Comparing methods with experiment: volume

### β-NiGa
| source | value | notes |
|---|---|---|
| PBE0 | 11.97 Å³/atom | calculated |
| r2SCAN+D4 | 11.78 Å³/atom | calculated |
| optB86b-vdW | 12.17 Å³/atom | calculated |
| rSCAN | 11.9 Å³/atom | calculated |
| HSE06 | 11.99 Å³/atom | calculated |
| PBEsol | 11.86 Å³/atom | calculated |
| LDA | 11.54 Å³/atom | calculated |
| SevenNet-0 (machine-learned potential) | 12.37 Å³/atom | calculated |
| measured | 12.02 Å³/atom | diffraction |

### Re2O7 (P212121)
| source | value | notes |
|---|---|---|
| LDA | 13.11 Å³/atom | calculated |
| PBEsol | 15.18 Å³/atom | calculated |
| PET-OMat (a learned potential that was trained on PBE), at its own relaxed structure and not DFT's | 16.59 Å³/atom | calculated |
| r²SCAN | 14.7 Å³/atom | calculated |
| vdW-DF-cx | 14.82 Å³/atom | calculated |
| MACE-MPA-0 (a learned potential that was trained on PBE), at its own relaxed structure and not DFT's | 17.81 Å³/atom | calculated |
| vdW-DF2 | 15.6 Å³/atom | calculated |
| rVV10 | 14.49 Å³/atom | calculated |
| measured | 14.38 Å³/atom | diffraction |

### RbB3N2H12 (P21/c)
| source | value | notes |
|---|---|---|
| r²SCAN | 9.44 Å³/atom | calculated |
| measured | 9.68 Å³/atom | 298 K, diffraction |

### ThPb3 (Pm-3m)
| source | value | notes |
|---|---|---|
| r2SCAN+rVV10 | 28.76 Å³/atom | calculated |
| r²SCAN | 29.31 Å³/atom | calculated |
| SevenNet-0 (machine-learned potential) | 29.89 Å³/atom | calculated |
| PBE | 29.82 Å³/atom | calculated |
| r2SCAN+SOC | 29.21 Å³/atom | calculated |
| PBEsol | 28.3 Å³/atom | calculated |
| measured | 28.68 Å³/atom | diffraction |
| measured | 28.61 Å³/atom | diffraction |